First-principles data

Hg3AsSe4I (space group P63mc), at 4.5 GPa; RPBE; directionally averaged hole effective mass (harmonic mean): 0.779 m₀
MgTa<sub>2</sub>O<sub>6</sub> (space group P4<sub>2</sub>/mnm), uniaxial [001] strain of -0.8%; DFT (PBEsol); cell volume per atom: 11 Å³/atom [measured: unstrained MgTa2O6 (P42/mnm): volume = 11.38 Å³/atom (diffraction)]
PbSnTe<sub>2</sub> (space group Pmm2); DFT (r2SCAN) (remark: without LO-TO splitting); highest phonon wavenumber at q = 0 (without LO–TO splitting): 88 cm-1 [measured: Pb0.5Sn0.5Te (alloy, cubic rocksalt, Fm-3m): highest zone-centre phonon = 29.04 cm⁻¹ (5 K, inelastic neutron scattering)]
HfZrGe2O8 (space group I-4); MACE-MPA-0+D3(BJ) (machine-learned potential); second-order elastic constant C<sub>44</sub>: 77.62 GPa; Poisson's ratio from the Hill-averaged bulk and shear moduli: 0.312; longitudinal sound velocity v<sub>l</sub> (polycrystalline): 6.964 km s⁻¹; polycrystalline transverse sound velocity: 3.642 km s⁻¹; Debye temperature Θ<sub>D</sub> from the average sound velocity: 553.0 K
NbVN2 (space group Pmm2), +1.5% biaxial strain in the (001) plane; DFT (PBEsol); mean density of states in a window of roughly ±0.2 eV centred on E<sub>F</sub>: 0.130 states/eV per atom; energy difference ΔE with respect to the unstrained lattice: 9.879 meV atom⁻¹; direction-averaged in-plane stress σ<sub>ip</sub> (positive for tension): 10.81 GPa
KYZr<sub>2</sub>O<sub>6</sub> (space group P4/mmm), in the KLaZr<sub>2</sub>O<sub>6</sub> lattice; DFT (PBEsol); mean NN distance: 2.209 Å; average distance from the Y site to its 12 nearest neighbors: 2.737 Å
zinc-blende GaP (space group F-43m), +2% biaxial strain in the (110) plane; DFT (PBEsol); volumetric mass density: 4.044 g/cm3; mean NN distance: 2.366 Å; shortest Ga–X distance (X in the first shell): 2.366 Å; maximum first-shell bond length around gallium: 2.389 Å; lattice strain Δd/d<sub>0</sub> of the (110) planes: -0.992 % [measured: unstrained GaP (cubic, F-43m): density = 4.138 g/cm³ (300 K)]
Ba<sub>2</sub>TiSnO<sub>6</sub> (space group P4mm), (001) in-plane biaxial strain of +0.5%; rigid-ion Morse (force field) (remark: doubtful); energy difference ΔE with respect to the unstrained lattice: 0.538 meV atom⁻¹; direction-averaged in-plane stress σ<sub>ip</sub> (positive for tension): 1.270 GPa
rutile GeO<sub>2</sub>; DFT (LDA); ΔH<sub>f</sub>: -2.0 eV per atom [measured: formation enthalpy = -580.1 kJ/mol (298.15 K)]
CaGeMoO<sub>6</sub> (space group P312); rVV10; directionally averaged hole effective mass (harmonic mean): 2.321 m₀
Ba2NdIn (space group Fm-3m); DFT (PBE); cell volume per atom: 41 Å³/atom
ordered Hf<sub>0.5</sub>Ti<sub>1.5</sub>CN (space group Pmm2); PET-OMat-S (machine-learned potential); ΔH<sub>f</sub>: -1.4 eV per atom
cubic perovskite PbSnO3 (space group Pm-3m); DFT (PBEsol); cell volume per atom: 14 Å³/atom [measured: PbSnO3 (Fd-3m): volume = 15.39 Å³/atom (diffraction)]
Ag<sub>5</sub>CuSn<sub>6</sub> (space group P-3m1); SevenNet-l3i5 (machine-learned potential) (remark: without LO-TO splitting); highest phonon wavenumber at q = 0 (without LO–TO splitting): 175 cm-1
zincblende CdTe, (110) in-plane biaxial strain of +1%; Stillinger-Weber (force field); cell volume per atom: 35 Å³/atom [measured: unstrained CdTe (F-43m): volume = 34.01 Å³/atom (diffraction)]
HfSiO<sub>4</sub> (space group F-43m); SCAN; calculated bandgap energy: 5.3 eV [measured: HfSiO4 (amorphous): band gap = 6.0 eV]
Na<sub>2</sub>MgCoF<sub>6</sub> (space group P4/mmm); DFT (r2SCAN); largest atomic spin magnetic moment: 2.700 μB
4H-ZnS (space group P6<sub>3</sub>mc), initialized in form 1 of P63mc; DFT (PBE); ΔH<sub>f</sub>: -0.8 eV per atom [measured: ZnS (zincblende, F-43m): formation enthalpy = -206 kJ/mol, or -1.068 eV/atom (298.15 K)]
IrPtSi<sub>2</sub> (space group Pmn2<sub>1</sub>); DFT (PBEsol); N(E<sub>F</sub>): 0.131 states/eV per atom
CoNi<sub>2</sub>Cu<sub>2</sub> (space group R3m), (0001) in-plane biaxial strain of -1.5%; DFT (PBEsol); cell volume per atom: 10 Å³/atom
Cd<sub>5</sub>ZnSSe<sub>5</sub> (space group Pm); Stillinger-Weber (force field); G<sub>Hill</sub>: 32.61 GPa; VRH Young's modulus: 82.41 GPa; Poisson's ratio from the Hill-averaged bulk and shear moduli: 0.264; longitudinal sound velocity v<sub>l</sub> (polycrystalline): 4.276 km s⁻¹; polycrystalline transverse sound velocity: 2.423 km s⁻¹; Debye temperature Θ<sub>D</sub> from the average sound velocity: 269.9 K
CsCdClI<sub>2</sub> (space group Pmmm); DFT (PBE); cell volume per atom: 39 Å³/atom
NiSi2 (space group Fm-3m), at 12 GPa; GFN1-xTB (tight binding); lowest optical-branch frequency at the BZ center (negative for an imaginary mode): 230.7 cm-1
BaMg<sub>14</sub>Ga (space group Amm2), (010) in-plane biaxial strain of +1%; PET-OMat-S (machine-learned potential); energy difference ΔE with respect to the unstrained lattice: 0.854 meV atom⁻¹; direction-averaged in-plane stress σ<sub>ip</sub> (positive for tension): 0.551 GPa
CuGaCl<sub>4</sub> (space group Cmmm), under 6 GPa pressure; hybrid DFT (HSE06); calculated bandgap energy: 1.7 eV
6H-SiC (space group P63mc), started as P63mc (form 2); PBE+D3 (remark: doubtful: it includes the strain energy of another functional's geometry); energy relative to the P63mc (form 1) phase: -0.11 meV atom⁻¹
LaCu2 (space group P6/mmm); DFT (PBE) (remark: without LO-TO splitting); highest phonon wavenumber at q = 0 (without LO–TO splitting): 191 cm-1
RuWO<sub>5</sub> (space group Amm2), (010) in-plane biaxial strain of +0.75%; DFT (r2SCAN); maximum first-shell bond length around ruthenium: 2.121 Å; lattice strain Δd/d<sub>0</sub> of the (010) planes: -0.316 %
Rb4PBr (space group P-6m2); PET-MAD-S 1.6 (machine-learned potential); G<sub>Hill</sub>: 5.04 GPa; VRH Young's modulus: 13.31 GPa; second-order elastic constant C<sub>11</sub>: 24.95 GPa; second-order elastic constant C<sub>12</sub>: 20.35 GPa; second-order elastic constant C<sub>13</sub>: 3.87 GPa; second-order elastic constant C<sub>33</sub>: 16.22 GPa
ordered Hf<sub>0.5</sub>Ti<sub>0.5</sub>CrN<sub>2</sub> (space group P2/m); LDA (VWN); mean density of states in a window of roughly ±0.2 eV centred on E<sub>F</sub>: 0.301 states/eV per atom; near-E<sub>F</sub> spin polarization: -45.75 %; largest atomic spin magnetic moment: 2.027 μB
FeCoB2 (space group P21/m), +2.4% biaxial strain in the (010) plane, other dimensions held; DFT (PBEsol) (remark: doubtful: the average over energy may be far from the value at the Fermi level itself, and can even change the other way); mean density of states in a window of roughly ±0.2 eV centred on E<sub>F</sub>: 0.507 states/eV per atom
MgHfSi (space group P6<sub>3</sub>/mmc); MACE-MPA-0 (machine-learned potential); ΔH<sub>f</sub>: -0.2 eV per atom